Computed values

Calculations on a (112̄0)-oriented surface of ZnLi₄N₂ (#166) (5.4 Å thick film) with HSEsol yield a computed Eg (direct) of 1.991 eV. Calculations on Ge₆SSeTe₄ (#6) with HSE06 yield a computed largest energy gap near the Fermi level of 0.399 eV and a computed HOMO-LUMO gap of 0.399 eV. In the lab, FeO (Fm-3m) shows an ordered moment of 4.03 μB (for Fe, for the composition Fe₀.₉₉O, at 8 K, by neutron diffraction, on a powder). With GGA-PBEsol, we obtain for FeO (Fm-3m) a density of electronic states g(E) within roughly 0.4 eV on either side of the Fermi level of 0.772 states/eV per atom, a spin polarisation in the vicinity of the Fermi level of -81.15 % and a maximum site-projected spin moment of 3.604 μB. Calculations on Bᵢ× in GaAg₃Te₄ (#121) (32-atom supercell) with HSE06 yield a density of electronic states g(E) within roughly 0.4 eV on either side of the Fermi level of 0.432 states/eV per atom. With WC, we obtain for AgLi₃F₄ (#221) (remark: doubtful) an orientationally averaged effective hole mass (harmonic average) of 0.992 m_e. With r²SCAN, we obtain for a (010)-oriented surface of AlZn₃Ca₂ (#8) (8.9 Å thick film) a density of electronic states g(E) within roughly 0.2 eV on either side of the Fermi level of 0.558 states/eV per atom. Calculations on the (010) surface of NiAu2CuSn2 (Immm) (8.3 Å film) with SCAN+rVV10 (remark: doubtful: it includes the strain energy of another functional's geometry) yield a surface energy per unit area of 1.09 J m⁻². Calculations on In3Se4 (C2/m) with SCAN+rVV10 (remark: doubtful: it includes the strain energy of another functional's geometry) yield a formation energy of -0.54 eV per atom. Calculations on the (11-20) surface of FeCo3Pd2 (P3m1) (6.5 Å film) with r²SCAN yield an electron work function of 4.44 eV. With HSE06, we obtain for Sn₂Pb₅Se₂Te₅ (#8) (remark: doubtful: the cell may not be fully relaxed) a computed largest energy gap near the Fermi level of 0.753 eV and a computed HOMO-LUMO gap of 0.753 eV. Calculations on B_C (site 4 of 4) in NbTa₇C₄ (#156) (dopant: B, 8.33%) with r²SCAN yield a cell parameter a of 3.117 Å, a c of 19.83 Å, an average nearest-neighbor distance at the 6-coordinate dopant site of 2.220 Å and a volume change per atom of 0.472 %. With rev-vdW-DF2, we obtain for Sb2Te5 (C2/m) a compression modulus of 15 GPa.